Calculated properties

Calculations on R-niobium(V) oxide with revPBE yield a calculated VBM–CBM gap of 2.2 eV. Experiment gives Nb2O5 (amorphous) a band gap of 3.4 eV.

Calculations on 1T-tin(IV) selenide in P-3m1, trigonal with PBE+D3(BJ) yield a cell volume per atom of 26 Å3/atom. Experimentally, SnSe2 (P-3m1) has a volume of 25.64 Å³/atom (diffraction).

Calculations on NiAs-type SnCu in P63/mmc with GGA-PBEsol yield a formation energy per atom of -0.1 eV atom⁻¹.

With LDA, we obtain for the (11-20) facet of HfTiC in R3m, rhombohedral (t$_{film}$ = 7.9 Å) (remark: doubtful: it includes the strain energy of another functional's geometry) a surface formation energy of 3.3 J m-2.

Calculations on In$_{2}$AlGaAs$_{3}$Sb in Pm, monoclinic with PET-MAD-S 1.6 (machine-learned potential) yield a longitudinal wave velocity of the polycrystalline aggregate of 4.299 km/s, an isotropic aggregate V$_{S}$ of 2.381 km/s and a Debye characteristic temperature from elastic data of 263.3 K.

With GGA-PBEsol, we obtain for the (10-10) surface of wurtzite AlP in P63mc (10.0 Å film) an electron affinity (EA) of 4.0 eV.

Calculations on the (100) facet of NiFe in C2/m, monoclinic (t$_{film}$ = 8.3 Å) with GGA-PBE yield a surface formation energy of 2.0 J m-2.

With PBE+D3(BJ), we obtain for tolbachite (CuCl2) in C2/m an a-axis lattice constant of 6.836 Å, a unit-cell edge length b of 3.316 Å, a c-axis length of 6.538 Å, a ρ of 3.455 g cm⁻³, a mean distance to the closest neighbouring atom of 2.284 Å and an interaxial angle β in the conventional cell of 119.3 deg. Experiment gives it a = 6.897, b = 3.296, c = 6.816 Å (monoclinic layered, 293 K, x-ray powder diffraction, on the paper's own axes) and a density of 3386 kg/m³, or 3.386 g/cm³ (298 K).

With GGA-PBE, we obtain for the neutral point defect Hf$_{i}$ in lithium hexafluorohafnate in P-31m, trigonal (periodic cell with 27 atoms) a maximum atomic displacement in the host lattice of 3.676 Å.

Calculations on the point defect Hf$_{Zr}$ in tetragonal zirconium dioxide (on 1 of 8 sublattice sites) with GGA-PBEsol yield a calculated largest eigenvalue gap in the neighborhood of the Fermi level of 4.013 eV and a calculated energy separation between the highest filled and lowest empty states of 4.013 eV. In experiments on undoped ZrO2 (tetragonal, P42/nmc), the band gap is 5.8 eV.

With PET-OMat-S+D3(BJ) (machine-learned potential), we obtain for a free-standing 2D crystal of BiNbC$_{2}$ in R3m, rhombohedral (1 ML) a formation energy per atom of 0.9 eV atom⁻¹.

With r²SCAN, we obtain for the (110) facet of B2 ScRu in Pm-3m, cubic (t$_{film}$ = 4.5 Å) a DOS near E$_{F}$ (about ±0.2 eV) of 1.506 states/eV per atom.

With WC, we obtain for the (110) surface of TaNb in Pm-3m (7.0 Å film) (remark: doubtful: it includes the strain energy of another functional's geometry) a surface formation energy of 2.4 J m-2.

Calculations on Sn substituting for In in InAl3O6 in R3 (1 in 4) with GGA-PBEsol yield a net μ$_{spin}$ per cell of 0.925 μB and a maximum atom-resolved spin moment of 0.311 μB.

With r²SCAN, we obtain for the neutral point defect V$_{Na}$ in NaAlSi in P4/nmm, tetragonal (24-atom simulation cell, with respect to the elemental phases) a defect formation enthalpy ΔH$_{f}$ of 1.2 eV.

With GGA-PBEsol, we obtain for Li$_{2}$TaNbO$_{6}$ in R3, rhombohedral (remark: doubtful: it includes the strain energy of another functional's geometry) an enthalpy of mixing ΔH$_{mix}$ from the R3c end members LiNbO$_{3}$ and LiTaO$_{3}$ of 2.487 meV per atom.